Within r2SCAN+rVV10, the (111) face of Zn3P2S8 (No. 118) (atoms: as cut) is found to have a semilocal ionization energy of 5.78 eV and a semi-local DFT electron affinity (EA) of 3.14 eV.

The (0001) face of Na2SnSe2O8 (No. 166) (atoms: as cut) was studied in r2SCAN meta-GGA, where its semilocal ionization energy equals 3.99 eV and its semi-local DFT electron affinity (EA) equals 0.89 eV.

Within r2SCAN+U+rVV10, the (110) face of nickel gallium oxide (No. 74) is found to have a semilocal ionization energy of 5.98 eV and a semi-local DFT electron affinity (EA) of 3.94 eV.

Within r2SCAN+rVV10, the (100) surface of LiAlF4 (P21/c) is found to have a semilocal ionization energy of 7.43 eV and a semi-local DFT electron affinity (EA) of -1.37 eV.

The (100) face of BiAgCs2F6 (No. 225) (atoms: as cut, against: InP) was studied in r2SCAN+rVV10, where its semilocal ionization energy equals 3.46 eV and its semi-local DFT electron affinity (EA) equals 0.34 eV.

The (101) surface of SrMn2F6 (Pnma) was studied in r2SCAN+U+rVV10 (remark: edges about 0.3 eV deeper on a face of like energy), where its semilocal ionization energy equals 5.71 eV and its semi-local DFT electron affinity (EA) equals 1.71 eV.

The (001) face of Bi2WO10Te2 (No. 15) was studied in r2SCAN+rVV10, where its semilocal ionization energy equals 6.77 eV and its semi-local DFT electron affinity (EA) equals 3.60 eV.

Within r2SCAN+rVV10, the (10-10) face of greenockite (cadmium monosulfide) (atoms: as cut) is found to have a semilocal ionization energy of 5.46 eV and a semi-local DFT electron affinity (EA) of 3.81 eV. In the lab, CdS (P63mc) shows an ionisation energy of 7.26 eV (photoemission) and an electron affinity of 4.8 eV (single crystal, photoemission).

Within r2SCAN+rVV10, the (001) surface of Bi8Se3S9 (P-1) (atoms: as cut) is found to have a semilocal ionization energy of 5.57 eV and a semi-local DFT electron affinity (EA) of 4.24 eV.

Within r2SCAN+rVV10, the (11-20) face of 8H-carborundum (No. 186) (atoms: as cut) is found to have a semilocal ionization energy of 6.03 eV and a semi-local DFT electron affinity (EA) of 3.93 eV. Experimentally, SiC (cubic, F-43m) has an ionisation energy of 7 eV (photoemission threshold). Experimentally, SiC (phase not stated) has an electron affinity of 4 eV.

Within r2SCAN meta-GGA, the (10-1) surface of ZrSnO4 (P2/c) is found to have a semilocal ionization energy of 6.87 eV and a semi-local DFT electron affinity (EA) of 2.72 eV.

The (100) face of Be2MgTe3 (No. 36) (against: water) was studied in r2SCAN+rVV10, where its semilocal ionization energy equals 5.69 eV and its semi-local DFT electron affinity (EA) equals 2.88 eV.